Calculated properties

Crystal	Symmetry	System	Theory	Average volume per atom [Å³/atom]	measured
CsMgPbRb	Ama2, #40	-	PET-MAD-S 1.6 (machine-learned potential)	48.4	-
CdCu4Zr	F-43m, #216	-	MACE-MPA-0 (machine-learned potential)	14.7	-
Ag3In2	P-3m1, #164	-	TM	20.5	-
Be3Cd2O5	I-4m2, #119	-	MACE-MPA-0 (machine-learned potential)	10.2	-
C8H6N2O2Te4	P-1, #2	1.5 GPa	r2SCAN+D3(BJ)	13.1	-
GeNiSn2Sr	I4mm, #107	-	r2SCAN+rVV10	22.3	-
AgCsS3U	Cmcm, #63	-	GGA-PBEsol	26.3	volume = 27.21 Å³/atom (153 K, diffraction)
Ag3Sr	Pnma, #62	-	LDA	21.5	-
Li2InGaTe4	I-42m	-	PET-OMat-S (machine-learned potential)	32.1	-
Rh8Cu	I4/mmm	at 16 GPa	GGA-PBEsol	12.8	-
stillwellite-type lead borophosphate	-	(10-10)-plane biaxial strain: +2.4%	r²SCAN	12.3	unstrained PbBPO5 (P3121): volume = 11.55 Å³/atom (diffraction)
Y4LuP5	I4/m	-	r²SCAN	22.6	-